{"compound": "orthorhombic In3TlAl2Sb6", "space_group": "Pmm2, #25", "method": "r2SCAN+D3(BJ)", "calculated band gap [eV]": 0.17}
{"compound": "trigonal Ca3Mg6Sb2PAs3", "space_group": "P31m, #157", "method": "GW (G₀W₀@r2SCAN)", "calculated band gap [eV]": 2.19}
{"compound": "monoclinic YScCu2Te4", "space_group": "P2/m, #10", "method": "PBEsol", "volume [Å³/atom]": 26.0}
{"compound": "Mg7MnO8", "space_group": "P4/mmm", "system": "+0.5% uniaxial strain along [110]", "method": "PBEsol+DMFT", "largest lasting moment of a d shell in the paramagnet [μB]": 4.817, "largest instantaneous moment of a d shell [μB]": 4.835}
{"compound": "cubic Mn6FeInO2", "space_group": "Fm-3m, #225", "system": "(001) in-plane biaxial strain of -3.6%, no out-of-plane cell relaxation", "method": "HSE06", "largest spin moment on one atom [μB]": 3.989}
{"compound": "orthorhombic Y2Sc2BiSe3", "space_group": "Cmmm, #65", "system": "lattice parameters set to Y2Sc2BiTe3 values", "method": "vdW-DF-cx", "density of states within about 0.2 eV of the Fermi level [states/eV per atom]": 0.609}
{"compound": "rhombohedral PdAu", "space_group": "R-3m, #166", "method": "SCAN", "calculated band gap [eV]": 0.00}
{"compound": "Ni3InSn3", "space_group": "Cm", "method": "PBEsol", "volume [Å³/atom]": 17.5}
{"compound": "trigonal Ba3Ta2CrO9", "space_group": "P-3m1, #164", "system": "-1% axial strain in the [0001] direction", "method": "PBEsol+DMFT", "largest lasting moment of a d shell in the paramagnet [μB]": 2.773, "largest instantaneous moment of a d shell [μB]": 2.935}
{"compound": "tetragonal La3V2N6", "space_group": "I4/mmm, #139", "method": "r2SCAN", "lattice constant a [Å]": 3.901, "lattice constant c [Å]": 19.99, "density [g/cm³]": 6.580, "mean distance to the nearest neighbour [Å]": 2.079, "experiment": "a = 3.905, c = 20.215 Å (diffraction)"}
{"compound": "L12 PtNi3", "space_group": "Pm-3m", "system": "spins ferromagnetic", "method": "PBEsol", "calculated band gap [eV]": 0.00}
{"compound": "tetragonal In5P2As3", "space_group": "I-4m2, #119", "system": "(110) in-plane biaxial strain of +1.6%, no out-of-plane cell relaxation", "method": "revPBE0", "remark": "doubtful: the k-mesh, or the interpolation on it, may be too coarse", "calculated band gap [eV]": 1.05, "experiment": "In5P2As3 (alloy, F-43m): band gap = 0.79 eV (film, 77 K, photoluminescence)"}
{"compound": "InGaZnO4", "space_group": "R3m", "method": "PBEsol", "electron effective mass [m_e]": 0.19, "experiment": "InGaZnO4 (amorphous): electron mass = 0.34 m_e"}
{"compound": "rhombohedral SiCl3", "space_group": "R-3, #148", "system": "under an applied pressure of 0.5 GPa", "method": "HSEsol", "calculated smallest direct gap [eV]": 6.434, "median energy of the optical transitions [eV]": 10.99}
{"compound": "TiInCl6", "space_group": "R-3", "method": "mBEEF", "density of states within about 0.2 eV of the Fermi level [states/eV per atom]": 0.324}
{"compound": "In4Sb2Se9", "space_group": "Cm", "system": "on the lattice of Bi4Sb2Se9", "method": "r2SCAN+D3(BJ)", "mean distance to the nearest neighbour [Å]": 2.713, "mean distance from the In site to its 6 nearest neighbours [Å]": 2.841}